## orthorhombic ordered InP0.75As0.25 in Amm2, no. 38, +2% [001] uniaxial strain
HSE06@PBE results
calculated minimum direct band gap: 0.968 eV

## trigonal VMoSe3Te in P3m1, no. 156
GGA-PBE results
remark: doubtful
density of states within about 0.2 eV of the Fermi energy: 0.215 states/eV per atom
spin polarisation of the electronic states near the Fermi level: -35.84 %

## cubic TiGa3 intermetallic in Pm-3m, no. 221
PET-OMat-S (machine-learned potential) results
mean atomic volume: 16.0 Å3/atom
expt.: TiGa3 (I4/mmm): volume = 15.67 Å³/atom (diffraction)

## orthorhombic Nb3MoCN3 in Pmm2, no. 25
GGA-PBE results
ΔHf: -0.72 eV atom⁻¹